## KAgCuF6 in C2/c
r2SCAN+rVV10 results
largest site-resolved magnetic moment: 1.16 μB
magnetization: 0.00 T
FM stabilisation energy against the most favourable competing order: -48.5 meV per magnetic atom

## Sn2VO6 in Amm2
r2SCAN+U+rVV10 results
remark: the magnetic order is undecided
largest site-resolved magnetic moment: 0.83 μB
magnetization: 0.11 T
FM stabilisation energy against the most favourable competing order: 0.0 meV per magnetic atom

## Ni2·H2O in Cmm2, no. 35
r2SCAN+rVV10 results
remark: the magnetic order is undecided
largest site-resolved magnetic moment: 0.90 μB
magnetization: 0.42 T
absolute spin polarisation at the Fermi level: 75 %
FM stabilisation energy against the most favourable competing order: 0.0 meV per magnetic atom

## IrWO5 in P-1, no. 2
r2SCAN+rVV10 results
remark: the magnetic order is undecided
largest site-resolved magnetic moment: 0.32 μB
magnetization: 0.00 T
absolute spin polarisation at the Fermi level: 0.00 %
FM stabilisation energy against the most favourable competing order: -1 meV per magnetic atom

## VZnC in P1, no. 1
r2SCAN results
remark: the magnetic order is undecided
largest site-resolved magnetic moment: 2.47 μB
magnetization: 0.00 T
absolute spin polarisation at the Fermi level: 2 %
FM stabilisation energy against the most favourable competing order: 0.0 meV per magnetic atom

## CrNiC in C2/m, no. 12
r2SCAN results
largest site-resolved magnetic moment: 1.64 μB
magnetization: 0.00 T
absolute spin polarisation at the Fermi level: 0.00 %
FM stabilisation energy against the most favourable competing order: -41 meV per magnetic atom

## ZnScO in P4/mmm, no. 123
r2SCAN results
remark: the magnetic order is undecided
largest site-resolved magnetic moment: 0.10 μB
magnetization: 0.02 T
absolute spin polarisation at the Fermi level: 20 %

## Mn2O3 (manganese(III) oxide) in R-3, no. 148
r2SCAN+U results
largest site-resolved magnetic moment: 4.49 μB
magnetization: 1.72 T
FM stabilisation energy against the most favourable competing order: -3 meV per magnetic atom
expt.: Mn2O3 (Pbca): ordered moment = 3.5 μB (for Mn, 2 K, neutron powder diffraction)

## CaTiSe2 in P2_1/m, no. 11
r2SCAN results
largest site-resolved magnetic moment: 1.25 μB
magnetization: 0.00 T
absolute spin polarisation at the Fermi level: 12 %
FM stabilisation energy against the most favourable competing order: -61 meV per magnetic atom

## TiRu3O6 in P-1, no. 2
r2SCAN+U results
largest site-resolved magnetic moment: 0.91 μB
magnetization: 0.00 T
absolute spin polarisation at the Fermi level: 0.00 %

## Gd2IrO5 in P4/ncc, no. 130
r2SCAN results
remark: the magnetic order is undecided
largest site-resolved magnetic moment: 6.84 μB
magnetization: 0.00 T
absolute spin polarisation at the Fermi level: 0.00 %
FM stabilisation energy against the most favourable competing order: -7.8 meV per magnetic atom

## Na2OsF7 in Pnna, no. 52
r2SCAN results
remark: the magnetic order is undecided
largest site-resolved magnetic moment: 0.48 μB
magnetization: 0.00 T
FM stabilisation energy against the most favourable competing order: -1 meV per magnetic atom

## HfVCrC in P4/nmm, no. 129
r2SCAN results
largest site-resolved magnetic moment: 1.92 μB
magnetization: 0.00 T
absolute spin polarisation at the Fermi level: 0.00 %

## ZnV4S8 in F-43m
r2SCAN results
largest site-resolved magnetic moment: 1.38 μB
magnetization: 0.30 T
FM stabilisation energy against the most favourable competing order: 10 meV per magnetic atom

## MnFeAl in P4/mmm, no. 123
r2SCAN results
largest site-resolved magnetic moment: 3.36 μB
magnetization: 1.67 T
absolute spin polarisation at the Fermi level: 43 %
FM stabilisation energy against the most favourable competing order: 24 meV per magnetic atom

## VMoCoAgZnSi in P-1, no. 2
r2SCAN results
largest site-resolved magnetic moment: 1.63 μB
magnetization: 0.00 T
absolute spin polarisation at the Fermi level: 0.00 %
FM stabilisation energy against the most favourable competing order: -12 meV per magnetic atom